Within DFT-PBEsol, the (11-20) surface of Ga3Al2As4Sb [R3m] (4.1 Å film) is found to have a specific surface energy of 0.54 J m-2. Within PBE+D3(BJ), Sb2Te3 [Pnma] is found to have a mean atomic volume of 31.6 Å^3/atom. Experimentally, Sb2Te3 (R-3m) has a volume of 31.97 Å³/atom (302 K, diffraction). The (11-20) surface of NaSn2As2 [R-3m] (4.1 Å film) was studied in DFT-r2SCAN, where its electronic DOS in a window of about ±0.2 eV centered on the Fermi energy equals 0.417 states/eV per atom. Within DFT-PBE, the (010) surface of FeCoNi [Imm2] (8.8 Å film) is found to have a work function Φ of 4.64 eV.